First-principles data

1. CuMnO2 (space group C2/m): AM05 volume 11.2 Å^3/atom [lab value: volume = 11.38 Å³/atom (diffraction)]
2. Cs2Hg6S7 (space group P4_2nm, No. 102), geometry: r2SCAN-rVV10: PBEsol-1/2 computed VBM–CBM gap 1.84 eV [lab value: band gap = 1.64 eV (direct)]
3. ZrSiS (space group P4/nmm, No. 129): vdW-DF3-opt2 shear modulus (isotropic average) 94.9 GPa, polycrystalline elastic modulus E 231 GPa, isotropic transverse contraction ratio 0.216, single-crystal elastic constant C11 263 GPa, single-crystal elastic constant C12 76.3 GPa, single-crystal elastic constant C13 79.4 GPa
4. rock salt YbS: RPBE compression modulus 52 GPa [lab value: bulk modulus = 72 GPa (298 K)]